First-principles data

Within r2SCAN, trigonal BaSi$_{2}$ (pressurized to 1 GPa) is found to have an elastic constant C13 of 32.10 GPa, an elastic constant C33 of 89.13 GPa, an elastic constant C44 of 54.17 GPa, a Poisson's ratio (Hill average) of 0.210, a longitudinal speed of sound in a polycrystal of 5.230 km/s and a transverse speed of sound in a polycrystal of 3.170 km/s. In the lab, BaSi2 (Pnma) at ambient pressure shows a longitudinal speed of sound of 4.1 km/s (measured sound velocity).